{"compound": "Cu2ScGaO4", "space_group": "P-3m1", "method": "DFT-r2SCAN", "formation energy [eV per atom]": -2.02}
{"compound": "SnCoAg2O4", "space_group": "C2/m", "system": "FM ordering", "method": "DFT-PBE", "magnetic moment [μB per atom]": 0.38}
{"compound": "C15 Ni2La", "space_group": "Fd-3m", "method": "DFT-r2SCAN", "remark": "without LO-TO splitting", "highest zone-center phonon [cm⁻¹]": 214}
{"compound": "delta-TiN", "method": "DFT (LDA)", "density of states within about 0.2 eV of the Fermi level [states/eV per atom]": 0.387, "mean Fermi velocity [10⁵ m/s]": 7.545, "shear modulus (Hill average) [GPa]": 215.7, "Young's modulus (Hill average) [GPa]": 530.1, "elastic constant C11 [GPa]": 695.2, "elastic constant C12 [GPa]": 141.1, "observed": "shear modulus = 210 GPa (polycrystal, 298 K), Young's modulus = 450 GPa (298 K), C11 = 625 GPa (cubic), C12 = 165 GPa (cubic)"}
{"compound": "Ni3Pt3GeSi2", "space_group": "I-4m2", "system": "biaxially strained by -0.75% in the (001) plane", "method": "DFT-r2SCAN", "calculated band gap [eV]": 0.00}
{"compound": "GaCu", "space_group": "P4/mmm", "method": "DFT-PBE", "remark": "without LO-TO splitting", "highest zone-center phonon [cm⁻¹]": 173}
{"compound": "ZrSiO4", "space_group": "C2", "method": "DFT-PBE", "calculated band gap [eV]": 4.60, "observed": "ZrSiO4 (phase not stated): band gap = 6.5 eV (approximate)"}
{"compound": "NiIrW2", "space_group": "Pmmm", "method": "DFT-PBEsol", "formation energy [eV per atom]": -0.12}
{"compound": "Ni4PtCoMn2", "space_group": "Pmm2", "method": "DFT-PBEsol", "formation energy [eV per atom]": -0.10}
{"compound": "Zn5Cd2S6Se", "space_group": "R3m", "method": "Stillinger-Weber (force field)", "shear modulus (Hill average) [GPa]": 33.16, "Young's modulus (Hill average) [GPa]": 87.62, "elastic constant C11 [GPa]": 132.9, "elastic constant C12 [GPa]": 58.13, "elastic constant C13 [GPa]": 55.55, "elastic constant C33 [GPa]": 131.4}
{"compound": "HgCd3Te4", "space_group": "Cm", "system": "biaxially strained by +1% in the (100) plane", "method": "DFT-PBEsol", "volume [Å³ per atom]": 34.7}
{"compound": "TaTiGe2", "space_group": "Cmmm", "system": "at 5 gigapascals", "method": "DFT-r2SCAN", "volume [Å³ per atom]": 15.8}
{"compound": "CdNaP", "space_group": "P6_3mc", "method": "PET-MAD-S 1.6 (machine-learned potential)", "shear modulus (Hill average) [GPa]": 16.76, "Young's modulus (Hill average) [GPa]": 42.75, "elastic constant C11 [GPa]": 97.48, "elastic constant C12 [GPa]": 36.48, "elastic constant C13 [GPa]": 5.61, "elastic constant C33 [GPa]": 38.42}
{"compound": "Si5Ge2Sn3", "space_group": "Cm", "method": "DFT-PBEsol", "lattice constant a [Å]": 21.41, "lattice constant b [Å]": 4.078, "lattice constant c [Å]": 5.755, "density [g/cm³]": 4.400, "mean distance to the nearest neighbour [Å]": 2.449, "β of the conventional cell [°]": 105.4}
{"compound": "rhombohedral In2O3", "system": "biaxially strained by -1% in the (11-20) plane", "method": "DFT-PBEsol", "energy relative to the unstrained cell [meV/atom]": 2.130, "mean in-plane stress, positive in tension [GPa]": -2.426}
{"compound": "AlGa2N3", "space_group": "I-4m2", "method": "DFT-PBE", "calculated band gap [eV]": 2.15, "observed": "AlGa2N3 (alloy, P63mc): band gap = 4.09 eV (film, photoluminescence peak)"}
{"compound": "t-Te", "method": "PET-OMat-S+D3(BJ) (machine-learned potential)", "lowest optical phonon at the zone centre (negative if imaginary) [cm⁻¹]": 82.26}
{"compound": "Ba3SiSe", "space_group": "P3m1", "method": "RPBE", "remark": "doubtful: it includes the strain energy of another functional's geometry", "formation energy [eV per atom]": -0.73}
{"compound": "CuInH2O2", "space_group": "C2", "method": "DFT-PBEsol", "formation energy [eV per atom]": -0.70}
{"compound": "BiTeCl", "space_group": "P63mc", "system": "-0.75% uniaxial strain along [0001]", "method": "rVV10", "electron effective mass [electron masses]": 0.20, "observed": "BiTeCl (P63mc): electron mass = 0.2 m_e (doped, in the basal plane, Shubnikov-de Haas oscillations)"}
{"compound": "ZrS2", "space_group": "P6_3mc", "method": "rev-vdW-DF2", "volume [Å³ per atom]": 22.7}
{"compound": "GaInSb2", "space_group": "P3m1", "system": "uniaxial [1-100] strain of +3%", "method": "PET-OMAD-S (machine-learned potential)", "lowest optical phonon at the zone centre (negative if imaginary) [cm⁻¹]": 32.55}
{"compound": "AlIn2Sc2N5", "space_group": "I4mm", "system": "uniaxial [001] strain of +2.4%", "method": "DFT-PBE", "calculated band gap [eV]": 0.16}
{"compound": "In6P5As", "space_group": "C222", "system": "biaxially strained by +1.2% in the (001) plane", "method": "DFT-r2SCAN", "lattice constant a [Å]": 6.011, "lattice constant b [Å]": 18.02, "lattice constant c [Å]": 5.861, "density [g/cm³]": 4.806, "mean distance to the nearest neighbour [Å]": 2.574, "shortest distance from In to its first shell of neighbours [Å]": 2.568}
{"compound": "HgCdTe2", "space_group": "P3m1", "system": "biaxially strained by -1% in the (0001) plane", "method": "DFT-PBEsol", "volume [Å³ per atom]": 33.8}
{"compound": "TiTa2ZrSi4", "space_group": "Pmm2", "method": "PET-OMAD-S (machine-learned potential)", "remark": "doubtful: it relaxed to a cell whose proportions differ from the given one's by over 8%", "bulk modulus [GPa]": 147}
{"compound": "antifluorite Na2O", "method": "DFT-r2SCAN", "calculated smallest direct gap [eV]": 2.635}
{"compound": "HgCdS2", "space_group": "P3m1", "system": "biaxially strained by -0.75% in the (0001) plane", "method": "DFT-PBEsol", "lattice constant a [Å]": 4.119, "lattice constant c [Å]": 6.798, "density [g/cm³]": 6.270, "mean distance to the nearest neighbour [Å]": 2.528, "shortest distance from Hg to its first shell of neighbours [Å]": 2.538, "longest distance from Hg to its first shell of neighbours [Å]": 2.543}
{"compound": "SnZrS3Se", "space_group": "P3m1", "system": "at 3 gigapascals", "method": "PBE+D3(BJ)", "change in volume [%]": -6.732}
{"compound": "YLa5O9", "space_group": "P3m1", "system": "under +2.25% shear between [0001] and [1-100]", "method": "DFT-PBE", "calculated smallest direct gap [eV]": 3.875}
{"compound": "ZnGaAlO4", "space_group": "R3m", "system": "uniaxial [11-20] strain of +3%", "method": "DFT-PBE", "remark": "doubtful", "hole mass (harmonic mean over directions) [m_e]": 1.234}
{"compound": "HgCdBr4", "space_group": "P-4m2", "method": "PBE+D3(BJ)", "formation energy [eV per atom]": -0.81}